Task: estimate the DFT-r2SCAN result for nitrogen incorporated on the oxygen sublattice (N_O) (site 3 of 4) in monoclinic CuGaW2O8 (space group P2) (3.12% N).
Answer: lattice constant a 4.604 Å, lattice constant b 5.668 Å, lattice constant c 4.919 Å, mean distance from the doped site to its 3 nearest neighbours 1.920 Å and change in volume per atom 0.098 %

Q: What does DFT-PBE give for tetragonal HfVZn6 (space group P4/mmm)?
A: The lattice constant a is 3.939 Å, the lattice constant c is 7.820 Å, the density is 8.510 g/cm³, the mean distance to the nearest neighbour is 2.719 Å and the mean distance from Hf to its 12 nearest neighbours is 2.832 Å.

Q: What does DFT-PBE give for monoclinic GeSi4C5 (space group Cm)?
A: The lattice constant a is 10.38 Å, the lattice constant b is 3.128 Å, the lattice constant c is 7.663 Å, the density is 3.760 g/cm³, the mean distance to the nearest neighbour is 1.901 Å and the mean distance from Ge to its 4 nearest neighbours is 1.978 Å.

Task: estimate the DFT-PBEsol result for orthorhombic TiSi (space group Cmmm) (under +1.2% of biaxial strain in the (100) plane).
Answer: lattice constant a 3.571 Å, lattice constant b 4.176 Å and lattice constant c 3.831 Å

Task: estimate the DFT-PBEsol result for BaSi2 (space group P6/mmm).
Answer: lattice constant a 4.102 Å and lattice constant c 5.007 Å
Experiment gives BaSi2 (P6/mmm) a = 4.39, c = 4.83 Å (diffraction).

Q: What does DFT-PBE give for manganese incorporated on the ruthenium sublattice (Mn_Ru) in orthorhombic Ru2Pt (space group Immm) (1 in 18)?
A: The lattice constant a is 2.723 Å, the lattice constant b is 3.823 Å, the lattice constant c is 8.271 Å, the mean distance from the doped site to its 12 nearest neighbours is 2.720 Å and the change in volume per atom is -0.284 %.

Task: estimate the DFT-PBEsol result for PdSe2 (space group Pa-3).
Answer: lattice constant a 6.151 Å

Q: What does DFT-PBEsol give for Pd substituting for Li in LiVO2 (space group P4/mmm) (1 in 8)?
A: The lattice constant a is 2.878 Å, the lattice constant c is 4.037 Å, the mean distance from the doped site to its 6 nearest neighbours is 2.155 Å and the change in volume per atom is 3.899 %.